Simulation summary

1. orthorhombic CsRbTlBi [Imm2, No. 44], (010) slab, 12.5 Å thick layer: HISS theoretical band gap 0.46 eV
2. triclinic In6HgTe4 [P-1, No. 2], (110) slab, 8.1 Å thick layer: HSE12 theoretical band gap 0.96 eV
3. orthorhombic Mg2Y2Cu [Ibam, No. 72]: r²SCAN+D3(BJ)+SOC theoretical band gap 0.00 eV
4. Ni2Cu [C2/c], (001) surface, 6.1 Å film: HSEsol theoretical band gap 0.00 eV
5. K2InCl3 [Immm]: r2SCAN meta-GGA theoretical band gap 3.40 eV
6. orthorhombic In3P2Sb [Cmc21, No. 36], (110) slab, 12.7 Å thick layer: vdW-DF3-opt2 theoretical band gap 0.81 eV
7. Al4TeS5 [Imm2]: GW (G0W0 from r²SCAN) theoretical band gap 4.28 eV
8. InGe6Te8 [R-3]: HSE12s theoretical band gap 0.00 eV
9. hcp nickel [P63/mmc, No. 194], (11-20) slab, 7.3 Å thick layer: r2SCAN meta-GGA theoretical band gap 0.00 eV [measured: bulk Ni (Fm-3m): band gap = 0 eV (a metal, no gap)]
10. cubic MnFeAl2 [Fm-3m, No. 225]: rev-vdW-DF2+SOC theoretical band gap 0.00 eV
11. monoclinic Ta2MoS5Se [Cm, No. 8], freestanding sheet, layer count 2: HSE06+D3(BJ) theoretical band gap 0.00 eV
12. Hf2ZrS5Te [P1]: v2-sregTM theoretical band gap 0.86 eV
13. tetragonal In2ScPd3 [P4/mmm, No. 123]: LAK theoretical band gap 0.00 eV
14. Li2PtF6 [P42/mnm], (100) surface, 9.3 Å film: HISS theoretical band gap 2.09 eV
15. orthorhombic CsFe2SbP [Cmcm, No. 63]: HSE06 hybrid DFT theoretical band gap 0.00 eV
16. tetragonal SrPtGe3 [I4mm, No. 107], (100) slab, 6.7 Å thick layer: DFT (PBEsol) theoretical band gap 0.00 eV [measured: bulk SrPtGe3 (BaNiSn3 type, I4mm): band gap = 0 eV (a metal, no gap)]
17. BiSO3F [P21/m], (010) surface, 10.6 Å film: HSE12+SOC theoretical band gap 3.49 eV
18. rhombohedral B5P2AsSb2 [R3m, No. 160]: DFT (PBEsol) theoretical band gap 0.31 eV
19. LaY4P5 [Immm], (100) surface, 8.0 Å film: r2SCAN meta-GGA theoretical band gap 0.18 eV
20. monoclinic BaCuSbSe3 [P21/m, No. 11], (010) slab, 6.2 Å thick layer: HSE06 hybrid DFT theoretical band gap 1.35 eV
21. SrV3O8 [C2/m], (100) surface, 12.9 Å film: DFT (PBEsol) theoretical band gap 0.00 eV
22. rhombohedral InSbTe2 [R3m, No. 160]: HSE06 hybrid DFT theoretical band gap 0.00 eV
23. hexagonal FrZnAs [P-6m2, No. 187], (11-20) slab, 8.5 Å thick layer: HSE06 hybrid DFT theoretical band gap 1.52 eV
24. Lu2Te3 [Fddd], (001) surface, 18.9 Å film: HISS+SOC theoretical band gap 1.39 eV